Calculated properties

GGA-PBE gives TaAs in #187 (+3% (0001) biaxial strain, out-of-plane dimension fixed) a lowest zone-center optical phonon frequency (negative if imaginary) of 211.6 cm-1.

PET-MAD-S 1.6 (machine-learned potential) gives In8SeSTe6 in #35 a volume of 31.8 Å3/atom.

PET-OMat-S (machine-learned potential) predicts that SnC5Si2 in #156 (remark: without LO-TO splitting) has a top zone-centre optical mode of 966 cm-1.

GFN1-xTB (tight binding) predicts that ZrSi5C6 in #157 has a volume of 12.0 Å3/atom.

DFT-LDA predicts that Ga4AlP2As3 in #160 has a lattice constant a of 3.912 Å, a lattice parameter c of 47.93 Å, a density ρ of 4.649 g/cm^3 and a mean NN distance of 2.378 Å.

revTPSS predicts that Ag3Au3Bi2 in #6 (under an applied pressure of 1.5 GPa) has a volume of 19.6 Å3/atom.

HSE06@PBE gives tetragonal LaOCl in #129 a calculated electronic band gap of 6.39 eV.

PET-OMAD-S (machine-learned potential) predicts that CsCl-type YZn has a volume of 21.8 Å3/atom. Experiment gives it a volume of 22.90 Å³/atom (diffraction).

DFT-LDA gives ZrGeO4 in #65 (under uniaxial strain of +1% in the [100] direction) a volume of 10.9 Å3/atom. In experiments on unstrained ZrGeO4 (I41/a), the volume is 10.41 Å³/atom (diffraction).

SevenNet-l3i5 (machine-learned potential) gives K2TaNbO6 in #160 a volume of 13.4 Å3/atom.

GGA-PBE predicts that TiIn in #123 has a volume of 19.4 Å3/atom.

BLYP gives an atomically thin sheet of Sc2Se2Te (remark: doubtful) an ionization potential (IP) of 5.28 eV.

HSE06 hybrid DFT predicts that Ba2TiRuO6 in #225 (relaxed from I4/m) has a calculated electronic band gap of 0.00 eV.

revPBE gives RuFe5Pt2 in #65 a net magnetic moment μ of 1.80 Bohr magnetons per atom.

SevenNet-0 (machine-learned potential) gives V2TaNbO8 in #71 (under uniaxial strain of +0.8% in the [001] direction) a volume of 11.7 Å3/atom.

WC predicts that Hf2NbCN2 in #44 (remark: doubtful: it includes the strain energy of another functional's geometry) has an enthalpy of formation of -1.47 eV/atom.